PBEsol predicts that stannite Cu$_{2}$HgSnSe$_{4}$ has a melting point of 704.4 K. In the lab, it shows a melting point of 712 °C (congruent).
r2SCAN predicts that zinc-blende ZnS (F-43m) has a melting point of 1791 K. Experiment gives ZnS (wurtzite, P63mc) a melting point of 1722 °C.
PBEsol gives rhombohedral Sb (pressurized to 3 GPa) a melting point of 725.5 K. When Sb (R-3m) at ambient pressure is measured, the melting point is 630.74 °C (silvery form).
r2SCAN predicts that antifluorite Mg$_{2}$Pb has a melting point of 879.5 K. In the lab, it shows a melting point of 550 °C (cubic).
r2SCAN gives B1 SrSe a melting point of 2468 K. Measurements on SrSe (Fm-3m) find a melting point of 1873 K (phase diagram).
PBEsol predicts that rocksalt PbTe (Fm$\bar{3}$m) (pressurized to 0.5 GPa) has a melting point of 1186 K. Experiment gives PbTe (Fm-3m) at ambient pressure a melting point of 917 °C (maximum melting point).
r2SCAN gives rocksalt NaCl (Fm$\bar{3}$m) a melting point of 1042 K. Experiment gives it a melting point of 1074 K (CRC Handbook value).
r2SCAN gives rock-salt BaS (Fm-3m) a melting point of 2337 K. In the lab, it shows a melting point of 2250 °C (approximate).
PBEsol gives cubic Rb$_{2}$Te a melting point of 886.6 K. Experiment gives Rb2Te (phase not stated) a melting point of 775 °C, or 1048 K.
r2SCAN gives matlockite-type SrFCl a melting point of 1128 K. When SrFCl (P4/nmm) is measured, the melting point is 1235 K (PbFCl type).